Calculated properties

According to EAM (force field), Fe6Co6PtNi (P4mm) (+3% uniaxial strain along [100]) has a mean atomic volume of 11.5 Å³ per atom. According to PBEsol, ordered VSe0.5S0.5 (C2/m) (uniaxial strain ∥ [010]: -0.75%) has a mean atomic volume of 14.0 Å³ per atom. According to WC, FeBaO3 (Pm-3m) has a mean atomic volume of 11.9 Å³ per atom. Experiment gives FeBaO3 (R3m) a volume of 13.08 Å³/atom (293 K, diffraction). According to PET-OMat-S (machine-learned potential), Al2Ga6P7As (P3m1) ((0001) in-plane biaxial strain of +1.5%) has a mean atomic volume of 21.7 Å³ per atom. At the PET-MAD-S 1.6 (machine-learned potential) level, In2B2P3As (Pmm2) shows a mean atomic volume of 18.4 Å³ per atom. According to PET-OMAD-S (machine-learned potential), GeSi2 (Imm2) ((001) in-plane biaxial strain of +1.6%) has a mean atomic volume of 21.1 Å³ per atom. At the PET-MAD-S 1.6 (machine-learned potential) level, NiRuGe2 (P21) ((010) in-plane biaxial strain of +1.5%) shows a mean atomic volume of 13.6 Å³ per atom. At the GFN1-xTB (tight binding) level, BN (P-6m2) (at p = 8 GPa) shows a mean atomic volume of 7.5 Å³ per atom. As measured, BN (F-43m) at ambient pressure has a volume of 5.91 Å³/atom (diffraction). At the LDA level, ScN (P63/mmc) (+1.5% biaxial strain in the (0001) plane) shows a mean atomic volume of 13.1 Å³ per atom. When unstrained ScN (Fm-3m) is measured, the volume is 11.39 Å³/atom (diffraction). At the PBEsol level, CoZrSi4 (Amm2) shows a mean atomic volume of 13.9 Å³ per atom. At the SevenNet-0 (machine-learned potential) level, Ti2ZrCN2 (I4/mmm) shows a mean atomic volume of 10.9 Å³ per atom. At the PBE level, CdMgSiGeO6 (R3) shows a mean atomic volume of 10.4 Å³ per atom. At the r2SCAN level, Al2LuScO6 (P21/c) (at p = 9 GPa) shows a mean atomic volume of 10.4 Å³ per atom. At the r²SCAN+rVV10 level, Bi3TlSc2 (P-6m2) shows a mean atomic volume of 30.1 Å³ per atom. According to PET-OMAD-S (machine-learned potential), ordered TaAs0.5P0.5 (Imm2) has a mean atomic volume of 16.3 Å³ per atom. According to r2SCAN, Hf3PbBa2O9 (P4/mmm) (at p = 5 GPa) has a mean atomic volume of 13.9 Å³ per atom. At the MACE-MPA-0 (machine-learned potential) level, C (R-3) shows a mean atomic volume of 5.5 Å³ per atom. As measured, C (Fd-3m) has a volume of 5.67 Å³/atom (293 K, diffraction). At the PBEsol level, rock-salt InAs (Fm-3m) shows a mean atomic volume of 22.6 Å³ per atom. As measured, InAs (F-43m) has a volume of 27.79 Å³/atom (diffraction). According to MACE-MPA-0 (machine-learned potential), MnCe2N2Cl2 (I4/mmm) has a mean atomic volume of 17.3 Å³ per atom. According to PBEsol, SnPbBa2O6 (P4/mmm) has a mean atomic volume of 14.8 Å³ per atom. According to LDA, PdK2C2 (P-3m1) has a mean atomic volume of 22.3 Å³ per atom. At the PBEsol level, Ti3NbSi4 (Pmmm) shows a mean atomic volume of 14.5 Å³ per atom. According to LDA, MoP (P63/mmc) ((0001) in-plane biaxial strain of +1%) has a mean atomic volume of 14.2 Å³ per atom. Measurements on unstrained MoP (P-6m2) find a volume of 14.35 Å³/atom (diffraction). At the r2SCAN level, KLaSn2O6 (P4/mmm) shows a mean atomic volume of 13.4 Å³ per atom.